Compound, Symmetry, Case, Functional, Remark, Result, measured
C₆H₂B₂Cl₂Se₄, P1̄, pressurized to 2 GPa, GW (G0W0@PBEsol), -, calculated smallest direct gap 4.348 eV, -
Ru₂NiCuAl₂, P4mm, under uniaxial strain of -1% in the [100] direction, r2SCAN, -, volume 13 Å³/atom, -
Ti₃Te₄, R3̄, "(0001) biaxial strain, ε∥ = +2%, ε⊥ = 0", r2SCAN, -, "energy relative to the unstrained cell 4.724 meV/atom; mean in-plane stress, positive in tension 1.264 GPa", -
Co₅Te₈, C2/m, -, PET-OMat-S (machine-learned potential), -, bulk modulus 58 GPa, -
Rh2AlInO8, P-1, -, PBEsol+DMFT, -, largest lasting moment of a d shell in the paramagnet 0.421 μB; largest instantaneous moment of a d shell 1.521 μB; mass enhancement of the quasiparticles 1.246, -
Ge₃SSe₃Te₂, P3m1, biaxially strained by -2.4% in the (0001) plane, LDA, -, density of states within about 0.2 eV of the Fermi level 0.520 states/eV per atom, -
Co₂Pt₇, P3̄1m, -, PBEsol+DMFT, -, largest lasting moment of a d shell in the paramagnet 1.602 μB; largest instantaneous moment of a d shell 1.897 μB, -
HfRu₅Si₄, P4/mmm, -, HISS, -, calculated band gap 0.0 eV, -
Sn, Cmcm, biaxially strained by +3% in the (001) plane, GFN1-xTB (tight binding), -, volume 38 Å³/atom, unstrained Sn (I41/amd): volume 27.05 Å³/atom (diffraction)
Cs₂Na₃Br₅, C2/m, at the lattice parameters of Rb₂Na₃Br₅, HSE06, -, calculated band gap 5.2 eV, -
Sn₃GeSi₈, Cm, under uniaxial strain of -2.25% in the [001] direction, r2SCAN, -, "density of states within about 0.4 eV of the Fermi level 0.081 states/eV per atom; energy relative to the unstrained cell 4.443 meV/atom; uniaxial stress, positive in tension -2.452 GPa", -
IrMn, P4/mmm, biaxially strained by +1% in the (001) plane, PBEsol, -, "density of states within about 0.4 eV of the Fermi level 0.989 states/eV per atom; largest spin moment on one atom 2.128 μB; orbital moment of the most magnetic element 0.064 μB; energy relative to the unstrained cell 3.233 meV/atom; mean in-plane stress, positive in tension 3.927 GPa", -
Cs2NiCl5, P4/mmm, -, r2SCAN+rVV10, doubtful, mean electron effective mass 2.62 m_e, -
YB6, Pm-3m, -, SevenNet-l3i5 (machine-learned potential), -, volume 10 Å³/atom, -
Ti₆Nb₃FeRu₂, Cmmm, "[100] axis strained by -4.5%, remaining dimensions unchanged", r2SCAN, doubtful, energy relative to the unstrained cell 25.36 meV/atom, -
Al₃B₃N₄Sb₂, P3m1, -, r2SCAN+rVV10, -, volume 12 Å³/atom, -
SrBi2O4, C2/m, -3% biaxial strain in the (100) plane, MACE-MPA-0+D3(BJ) (machine-learned potential), -, volume 18 Å³/atom, -
NiSe2, Pa-3, -, optB86b-vdW, -, density of states within about 0.4 eV of the Fermi level 0.643 states/eV per atom, -
TiFe₂B₄, Immm, -, r2SCAN, -, net magnetic moment 0.5 μB/atom, -
rhombohedral BiFeO₃, R3c, "(112̄0) biaxial strain, ε∥ = +2%, ε⊥ = 0", WC, -, largest spin moment on one atom 3.635 μB, "unstrained BiFeO3 (perovskite, R3c): ordered moment 3.7 μB (for Fe, neutron diffraction)"
LuSe₂, C2/m, -, HSE06, -, calculated band gap 1.6 eV, -
Hf₂Co₂Cu, P4/mbm, at the lattice parameters of Hf₂Co₂Au, HSE06, -, calculated band gap 0.0 eV, -
Sc₂LiCu₂, I4/mmm, at the lattice parameters of Sc₂PtCu₂, r2SCAN, -, mean distance to the nearest neighbour 2.651 Å; mean distance from the Li site to its 14 nearest neighbours 3.027 Å, -
TaCr3S8, R-3m, spins parallel, r2SCAN, -, net magnetic moment 0.6 μB/atom, -
C5H3I2N, Fmm2, +1.5% uniaxial strain along [100], r2SCAN+D3(BJ), -, calculated band gap 3.2 eV, -
CoCuInSb, P2/m, +0.8% uniaxial strain along [010], MACE-MPA-0 (machine-learned potential), -, volume 18 Å³/atom, -
RhSn₂, Fm3̄m, -, PBEsol, -, bulk modulus 115 GPa, -
HfNi4Hg, F-43m, -, r2SCAN+rVV10, -, density of states within about 0.2 eV of the Fermi level 0.661 states/eV per atom, -
BiOF, P3m1, -, rev-vdW-DF2, -, mean electron effective mass 1.74 m_e, -
InSnSe, R3̄m, -, r2SCAN+D3(BJ), -, density 5.459 g/cm³; mean distance to the nearest neighbour 2.714 Å; lattice constant a 4.296 Å; lattice constant c 35.68 Å; mean distance from the Se site to its 3 nearest neighbours 2.707 Å, -
beta-CoB₄O₇, -, spin polarization neglected, r2SCAN, -, volume 7 Å³/atom, -
MnTe₂, Cmce, -, LDA, -, volume 23 Å³/atom, MnTe2 (Pa-3): volume 27.89 Å³/atom (diffraction)